First-principles data

* N2ScZr(110) surface [P4/mmm, #123], thickness t = 6.8 Å: HLE17 work function 3.0 eV
* ordered Mg0.5Cd0.5S0.75Se0.25 [Cm, #8]: DFT-PBEsol volume 24 Å³/atom
* BaCuScTe3(001) surface [P2_1/m, #11], thickness t = 9.2 Å: DFT-HSE06 electron affinity 3.6 eV
* Ba2IP [R-3m, #166], neutral phosphorus-on-iodine antisite defect, relative to the pure elements, supercell of 28 atoms: r2SCAN+D4 formation energy 4.4 eV
* NbIr [P4/mmm]: DFT-r2SCAN lattice constant a 2.861 Å, lattice constant c 3.871 Å; vs observed: a = 2.85, c = 3.861 Å (diffraction)
* ecandrewsite (zinc metatitanate), iridium at the titanium position, 1 of 8 replaced: DFT-PBEsol net spin moment of the cell 1 μB, largest spin moment on one atom 0.458 μB
* CsCuNa2S2 [I4mm, #107], neutral copper vacancy, 30-atom simulation cell: DFT-r2SCAN calculated widest gap near the Fermi level 2.692 eV, calculated gap between filled and empty levels 0.000 eV
* MgCdSSe [Pmc21], Bi substituting for S, 1 in 8: DFT-r2SCAN lattice constant a 4.252 Å, lattice constant b 7.203 Å, lattice constant c 6.900 Å, mean distance from the doped site to its 4 nearest neighbours 2.844 Å, change in volume per atom 2.752 %
* cadmium silicon arsenide [P-4m2, #115], neutral cadmium vacancy, 32-atom simulation cell: optB86b-vdW density of states within about 0.4 eV of the Fermi level 0.270 states/eV per atom
* Ba2HfTaO6 [Fm-3m], Rb substituting for Ba, 1 in 8: DFT-HSE06 substitution energy 0.6 eV
* CuO5RuSr [C2/c, #15], neutral ruthenium-on-copper antisite defect, relative to the pure elements, supercell of 32 atoms: PET-OMat-S (machine-learned potential) formation energy -1.2 eV
* N4Nb3V(11-20) surface [P3m1, #156], thickness t = 6.2 Å: DFT-PBEsol (remark: doubtful: the gap is so narrow that the bands may be crossed or inverted) calculated smallest direct gap 0.251 eV